Computed values

We ran DFT (r2SCAN) on Ag1 Cu8 (space group #71) and found that its copper 3d density of states at the Fermi energy per eV per copper atom is 0.097 and its silver 4d density of states at the Fermi energy per eV per silver atom is 0.046. We ran DFT (r2SCAN) on KNbSi2O7 (space group P4bm) and found that its electron density-of-states effective mass is 2.5 m₀, its CB effective density of states at 300 K is 9.8e+19 per cm³, its energy separation to the next conduction band is 0.03 eV, its effective mass of holes is 2.8 m₀, its density of states effective mass of holes is 7.3 m₀ and its valence band effective density of states Nv at 300 K is 4.9e+20 per cm³. When C17H8Br2F4O2 (space group #2) is calculated with r2SCAN with spin–orbit coupling, the spin-orbit-induced spin splitting in the valence band is 0.00 meV, the valence-band spin-splitting strength αv is 0.00 eV Å, the conduction-electron spin splitting is 0.00 meV and the conduction band spin splitting parameter αc is 0.00 eV Å. We ran DFT (r2SCAN) on F5 Mg1 Pu1 (space group #15) and found that its Pu-site μ_spin magnitude (incl. SOC) is 4.19 Bohr magnetons. We ran DFT (r2SCAN) on Ba1 Li1 Pu1 S3 (space group #63) and found that its atomic volume is 24.7 Å³/atom. We ran DFT (r2SCAN) on TiVCo2 (space group P4/mmm) and found that its ωp is 3.68 eV, its rms electron group velocity at EF is 2.93 ×10⁵ m/s, its λ × ρ0 is 12.3 ×10⁻¹⁶ Ω m², its minimum plasma frequency is 3.63 eV, its largest intraband plasma frequency is 3.71 eV and its ρλ along the most favorable axis is 12.2 ×10⁻¹⁶ Ω m². When Al16 Ni3 Y4 (space group #123) is calculated with DFT (r2SCAN), the mean atoms-in-molecules (AIM) charge on Y is 1.35 e, the mean atoms-in-molecules (AIM) charge on Ni is -3.06 e and the mean atoms-in-molecules (AIM) charge on Al is 0.24 e. When MgZrNiIr (space group F-43m) is calculated with DFT (r2SCAN), the number of electrons in occupied 4d states per Zr atom is 3.2, the DOS-weighted average of E − EF over occupied Zr 4d states is -2.96 eV, the number of electrons in occupied 3d states per Ni atom is 8.9, the DOS-weighted average of E − EF over occupied Ni 3d states is -1.92 eV, the number of electrons in occupied 5d states per Ir atom is 8.2 and the DOS-weighted average of E − EF over occupied Ir 5d states is -3.04 eV. We ran DFT (r2SCAN) on In5Sn7 (space group Pmm2) and found that its E_form is 0.14 eV/atom. We ran DFT (r2SCAN) on Pd1 Pt2 Sr2 (space group #71) and found that its C11 is 160 GPa, its C12 is 82.0 GPa, its C13 is 38.4 GPa, its C22 is 166 GPa, its C23 is 50.0 GPa and its C33 is 120 GPa. When Cu3 Mg1 Sc1 Se4 (space group #215) is calculated with DFT (r2SCAN), the electric field gradient Vzz at Se is -5.63 ×10²¹ V/m² and the η of the EFG at Se is 0.00. When C12 Ho8 Rh5 (space group #12) is calculated with DFT (r2SCAN), the mean atoms-in-molecules (AIM) charge on Ho is 1.77 e, the mean atoms-in-molecules (AIM) charge on Rh is -0.59 e and the mean atoms-in-molecules (AIM) charge on C is -0.94 e. When Br1 Mo1 Nd1 O4 (space group #2) is calculated with DFT (r2SCAN), the average Bader volume per Nd atom is 16.9 Å³, the average Bader volume per Mo atom is 11.0 Å³, the average Bader volume per O atom is 16.7 Å³ and the average Bader volume per Br atom is 37.6 Å³. When Fe2 Na1 O12 P3 Zn1 (space group #19) is calculated with r2SCAN+U shifted to the HSE06 gap, the RI at 589 nm (along a) is 1.75, the refractive index nb at 589 nm is 1.76 and the refractive index for 589 nm light polarised parallel to the c-axis is 1.77. We ran r2SCAN+U on Cr3 Mg2 O8 (space group #2) and found that its elastic shear modulus is 61.8 GPa, its E-modulus is 163 GPa, its lateral contraction ratio ν is 0.31, its volumetric mass density is 4.13 g/cc, its K is 135 GPa and its universal anisotropy factor AU is 2.9. We ran hybrid DFT (HSE06) on Li2 O7 W2 (space group #2) and found that its calculated Eg (direct) is 5.20 eV, its calculated band gap in the presence of spin-orbit coupling is 5.11 eV and its calculated direct band gap with SOC is 5.18 eV. As measured, Li2 O7 W2 (P-1) has an optical gap of 4.03 eV (powder, absorption onset in UV-Vis diffuse reflectance) and a band gap of 4.03 eV (powder, UV-Vis diffuse reflectance). When Ni2 Sc1 Zn3 (space group #191) is calculated with DFT (r2SCAN), the density of states at the Fermi level is 0.59 per eV per atom. We ran DFT (r2SCAN) on Am1 O8 V2 Y1 (space group #119) and found that its E_above_hull is 4 meV per atom, its cohesive energy Ec is 6.35 eV/atom, its volumetric mass density is 5.65 g/cc and its DFT+SOC formation energy is -3.163 eV/atom. When Ga1 Pd1 Pt2 (space group #123) is calculated with DFT (r2SCAN), the C11 is 286 GPa, the C12 is 192 GPa, the C13 is 182 GPa, the C33 is 274 GPa, the C44 is 75.5 GPa and the C66 is 93.7 GPa. When Ce1 Cl8 Na2 U1 (space group #10) is calculated with r2SCAN+U, the shortest Ce–Cl bond length is 2.71 Å, the shortest U–Cl bond length is 2.72 Å and the shortest Na–Cl bond length is 2.79 Å. We ran DFT (r2SCAN) on B6 Ir12 Sr1 (space group #166) and found that its optical absorption per unit volume of a small spherical particle in water between 400 and 700 nm is 12 μm²/μm³ and its optical absorption per unit volume of a small spherical particle in water between 700 and 1350 nm is 4.2 μm²/μm³. When Ba4 O1 Rb1 Sb3 (space group #140) is calculated with r2SCAN+rVV10, the energy offset between the first and second valence bands is 0.00 eV. When Co1 Ga1 Hf4 (space group #97) is calculated with DFT (r2SCAN), the hafnium 5d density of states at the Fermi energy per eV per hafnium atom is 0.78, the cobalt 3d density of states at the Fermi energy per eV per cobalt atom is 0.62, the gallium 4s density of states at the Fermi energy per eV per gallium atom is 0.015 and the gallium 4p density of states at the Fermi energy per eV per gallium atom is 0.22. When N1 Ti1 (space group #194) is calculated with DFT (r2SCAN), the percentage of solar radiation absorbed by an opaque slab is 40 %, the daylight transmittance of a 10 nm film is 40 %, the width of the hyperbolic region is 0.00 eV and the average imaginary part of the interband relative permittivity (800–2500 nm) is 14.